Calculated properties

Q: What does SCAN+rVV10 give for CoPt (No. 123) (on the lattice of RuPt)?
A: The total magnetic moment per atom is 1.2 μ_B/atom.
Measurements on unstrained CoPt (P4/mmm) find a net moment of 1.2 μB/atom.

Task: estimate the MGGAC result for CaN2Sn (No. 129).
Answer: electron band mass 0.23 m_e

Q: What does GAM give for Co4FeZr (No. 216) (-1.2% biaxial strain in the (001) plane)?
A: The total magnetic moment per atom is 1.4 μ_B/atom.

Task: estimate the PBEsol+DMFT result for AlB2-type manganese diboride (remark: not the ground state).
Answer: largest lasting magnetic moment of any d shell in the paramagnetic regime 1.922 μB and maximum equal-time d-shell moment 2.571 μB